{"compound": "Ca2PdZnP2", "space_group": "P-6m2", "method": "r2SCAN", "density [g/cm³]": 4.323, "mean distance to the nearest neighbour [Å]": 2.580, "lattice constant a [Å]": 4.084, "lattice constant c [Å]": 8.349, "mean distance from the Zn site to its 3 nearest neighbours [Å]": 2.358}
{"compound": "Zr2Co3Al", "space_group": "R-3m", "method": "AM05", "energy of formation [eV per atom]": -0.45}
{"compound": "B2 CoZr", "space_group": "Pm-3m", "experimental value": "formation enthalpy -71.6 kJ/mol (298 K, direct synthesis calorimetry)", "method": "HSE06", "remark": "not the ground state", "energy of formation [eV per atom]": -0.52}
{"compound": "ScZnAlO4", "space_group": "R3m", "system": "-3.6% uniaxial strain along [0001]", "method": "r2SCAN", "lattice constant a [Å]": 3.260, "lattice constant c [Å]": 24.40, "density [g/cm³]": 4.464, "mean distance to the nearest neighbour [Å]": 1.902, "shortest distance from Al to its first shell of neighbours [Å]": 1.816, "longest distance from Al to its first shell of neighbours [Å]": 1.883}
{"compound": "tetragonal NiAuCo", "space_group": "I4mm, #107", "method": "BLYP", "energy of formation [eV per atom]": 0.13}
{"compound": "BaCa4Bi2O2", "space_group": "Pmm2", "method": "HISS+SOC", "theoretical band gap [eV]": 0.62}
{"compound": "monoclinic Ni2FeTe4", "space_group": "C2/m, #12", "method": "r2SCAN", "lowest optical phonon at the zone centre (negative if imaginary) [cm⁻¹]": 59.26}
{"compound": "HfVC", "space_group": "Pmn21", "method": "BEEF-vdW", "volume [Å³ per atom]": 13.6}